DFT results

r2SCAN run on C11b PdTi2, +0.75% isotropic strain within the (110) plane finished: lattice parameter along the a axis = 3.104 Å, lattice constant c = 9.996 Å, calculated density = 6.971 g/cm³, avg. NN distance r_NN = 2.727 Å, minimum first-shell coordination distance d_min of Pd = 2.727 Å, first-shell Pd bond distance (max.) = 2.752 Å; vs lab value: unstrained PdTi2 (I4/mmm): a = 3.09, c = 10.054 Å (X-ray powder diffraction)
HSE06 run on Zn2Sc3Ge (#164) finished: incompressibility = 84 GPa